{"compound": "orthorhombic Bi4La5Sb", "space_group": "Immm", "method": "DFT-PBEsol", "calculated band gap [eV]": 0.0}
{"compound": "orthorhombic rubidium iodate (1 1 0) surface", "space_group": "Pmn21", "system": "10.9 Å thick layer", "method": "HISS+SOC", "calculated band gap [eV]": 5.1, "lab value": "bulk RbIO3 (R3m): optical gap 4.0 eV (at an unstated temperature)"}
{"compound": "LiZnPO4", "space_group": "I-4", "system": "(100) surface, 7.1 Å film", "method": "DFT-HSE06", "calculated band gap [eV]": 5.6}
{"compound": "Lu2GeSiO7", "space_group": "Cm", "system": "Sn substituting for Si, 1 in 4", "method": "DFT-HSE06", "calculated widest gap near the Fermi level [eV]": 5.684, "calculated gap between filled and empty levels [eV]": 5.684}
{"compound": "hexagonal CuCoSr2P2 (11-20) surface", "space_group": "P-6m2", "system": "5.9 Å thick layer", "method": "DFT-r2SCAN", "net magnetic moment [μB per atom]": 0.3}
{"compound": "Sc4GeC2Bi", "space_group": "P-6m2", "system": "neutral C vacancy, 32-atom cell", "method": "DFT-r2SCAN", "mean outward shift of the defect site's first shell of neighbours [Å]": 0.093, "largest shift of a host atom [Å]": 0.341}
{"compound": "tetragonal Ag2Cs3Cl3Br2 (1 0 0) surface", "space_group": "I4/mmm", "system": "10.2 Å thick layer", "method": "BEEF-vdW", "electron affinity [eV]": 3.0}
{"compound": "tetragonal TcCs2Cl4I2", "space_group": "I4/mmm", "system": "neutral vacant technetium site, 36-atom cell, μi = μi(pure element)", "method": "MS1", "remark": "doubtful: it includes the strain energy of another functional's geometry", "formation energy [eV]": 3.0}
{"compound": "hexagonal NiCa6Sb2 (10-10) surface", "space_group": "P-62m", "system": "7.1 Å thick layer", "method": "DFT-PBEsol", "work function [eV]": 2.9}
{"compound": "orthorhombic gadolinium aluminate", "system": "aluminum-site tin, 1 in every 8 substituted", "method": "DFT-r2SCAN", "net spin moment of the cell [μB]": 55, "largest spin moment on one atom [μB]": 6.656}
{"compound": "Ca4Ir4SO13", "space_group": "C2", "system": "far pair", "method": "mBEEF", "density of states within about 0.4 eV of the Fermi level [states/eV per atom]": 0.672}
{"compound": "trigonal InBP2", "space_group": "P3m1", "method": "PET-OMat-S (machine-learned potential)", "elastic constant C44 [GPa]": 50.85, "Poisson's ratio (Hill average)": 0.270, "Vickers hardness (empirical estimate) [GPa]": 6.880, "longitudinal speed of sound in a polycrystal [km/s]": 5.795, "transverse speed of sound in a polycrystal [km/s]": 3.255, "elastic Debye temperature [K]": 410.7}
{"compound": "orthorhombic zirconium dioxide", "space_group": "Pbcn", "method": "DFT-r2SCAN", "formation energy [eV per atom]": -3.7, "lab value": "ZrO2 (baddeleyite, P21/c): formation enthalpy -1097.5 kJ/mol (298 K)"}
{"compound": "triclinic SnGaBa2P", "space_group": "P-1", "system": "neutral vacant gallium site, 30-atom supercell", "method": "DFT-r2SCAN", "largest shift of a host atom [Å]": 1.909}
{"compound": "tetragonal In5NiCo4 (1 1 0) surface", "space_group": "P4/mmm", "system": "8.7 Å thick layer", "method": "DFT-PBEsol", "density of states within about 0.2 eV of the Fermi level [states/eV per atom]": 0.907, "spin polarisation near the Fermi level [%]": -24.50}
{"compound": "rhombohedral Sn4Pt2Mn (10-11) surface", "space_group": "R-3m", "system": "11.1 Å thick layer", "method": "DFT-PBEsol", "density of states within about 0.2 eV of the Fermi level [states/eV per atom]": 0.474, "largest spin moment on one atom [μB]": 3.642}
{"compound": "tetragonal ZnNiRhTa (1 0 0) surface", "space_group": "I-4m2", "system": "3.9 Å thick layer", "method": "DFT-HSE06", "work function [eV]": 4.6}
{"compound": "cubic Sc3MgS", "space_group": "Pm-3m", "method": "DFT (LDA)", "density of states within about 0.4 eV of the Fermi level [states/eV per atom]": 0.892, "shear modulus (Hill average) [GPa]": 51.00, "Young's modulus (Hill average) [GPa]": 125.7, "elastic constant C11 [GPa]": 189.9, "elastic constant C12 [GPa]": 22.56, "elastic constant C44 [GPa]": 36.18}
{"compound": "monoclinic SnHgS (0 1 0) surface", "space_group": "P21/m", "system": "11.9 Å thick layer", "method": "rMS-RPBEl", "remark": "doubtful: it includes the strain energy of another functional's geometry", "surface energy [J/m²]": 0.2}
{"compound": "orthorhombic SnCoTi (1 0 0) surface", "space_group": "Pnma", "system": "12.4 Å thick layer", "method": "DFT (LDA)", "density of states within about 0.2 eV of the Fermi level [states/eV per atom]": 0.660}
{"compound": "monoclinic FeTlS2 (1 0 0) surface", "space_group": "C2/m", "system": "5.0 Å thick layer", "method": "r2SCAN+rVV10", "work function [eV]": 4.3}
{"compound": "WMo3Se7Te", "space_group": "P3m1", "system": "Bi substituting for W, 1 in 4", "method": "MS0", "remark": "doubtful: the moment doesn't fit the electron count, so bands are partly filled on this k-mesh", "net spin moment of the cell [μB]": 0.556, "largest spin moment on one atom [μB]": 0.113}
{"compound": "ScTlGeCl6", "system": "(11-20) film, about 10 Å thick (on the ordered crystal's own axes), with F for the outermost Cl", "method": "N12-SX", "ionization potential [eV]": 6.9}
{"compound": "cubic SiN2", "space_group": "Pa-3", "method": "revM11", "calculated widest gap near the Fermi level [eV]": 12.70, "calculated gap between filled and empty levels [eV]": 12.70}
{"compound": "orthorhombic Pt2Ta (0 0 1) surface", "space_group": "Cmcm", "system": "9.5 Å thick layer", "method": "PET-MAD-S 1.6 (machine-learned potential)", "surface energy [J/m²]": 1.9}
{"compound": "Ta3Ge2", "space_group": "P4/mbm", "system": "neutral Ge vacancy, 30-atom cell", "method": "DFT-r2SCAN", "density of states within about 0.4 eV of the Fermi level [states/eV per atom]": 0.426}
{"compound": "monoclinic Ni4Co3Fe2 (1 0 0) surface", "space_group": "C2/m", "system": "10.0 Å thick layer", "method": "HISS", "calculated band gap [eV]": 0.0}
{"compound": "orthorhombic cadmium stannate", "system": "oxygen-site phosphorus (5-fold site), 1 in every 16 substituted", "method": "DFT (LDA)", "remark": "doubtful", "net spin moment of the cell [μB]": 0.498, "largest spin moment on one atom [μB]": 0.171}
{"compound": "tetragonal cadmium diarsenide", "space_group": "I4122", "system": "cadmium-site magnesium, 1 in every 8 substituted", "method": "DFT-r2SCAN", "substitution energy [eV]": -0.8}
{"compound": "cubic CoRuHfSc", "space_group": "F-43m", "system": "cobalt-site nickel, 1 in every 8 substituted", "method": "r2SCAN+rVV10", "spin polarisation near the Fermi level [%]": 28.02, "largest spin moment on one atom [μB]": 1.181}
{"compound": "hexagonal AlAuNb", "space_group": "P-6m2", "method": "DFT-PBEsol", "density of states within about 0.4 eV of the Fermi level [states/eV per atom]": 0.627}
{"compound": "hexagonal ordered Hf0.25Zr0.75N", "space_group": "P-6m2", "system": "neutral vacant zirconium site (site 1 of 2), 32-atom supercell", "method": "DFT (LDA)", "density of states within about 0.4 eV of the Fermi level [states/eV per atom]": 0.270}